Computed values

crystal & symmetry & system & theory & remark & computed bandgap [eV] & expt. \\
\hline
RhNiAs & P4/nmm & - & DFT (LDA) & - & 0.00 & - \\
Hg$_3$Zn$_3$S$_5$Se & P3m1 & - & DFT (LDA) & - & 0.00 & - \\
Mg$_2$GeSiN$_4$ & Pc & ε_[100] = -1%, uniaxial & HSE06@PBE & - & 5.01 & - \\
Cr$_3$Te$_4$ & C2/m & - & DFT-PBEsol & - & 0.00 & - \\
TiTaCo$_8$Cu$_2$ & R3m & ε_[0001] = -3%, uniaxial & vdW-DF-C09 & - & 0.00 & - \\
MoSeS (molybdenum sulfide selenide) & P-3m1 & - & DFT-HSE06 & - & 1.05 & MoSeS (Janus 1H monolayer, P3m1): optical gap 1.75 eV (monolayer, 77 K, photoluminescence) \\
anti-CdCl2-type Cs2O & R-3m & -0.75% biaxial strain in the (0001) plane & HSE06@PBE & - & 2.33 & unstrained Cs2O (R-3m): band gap 2.0 eV (approximate) \\
MnFe$_2$Si & R-3m & -3% (11-20) biaxial strain, out-of-plane dimension fixed & DFT-PBE & doubtful & 0.00 & - \\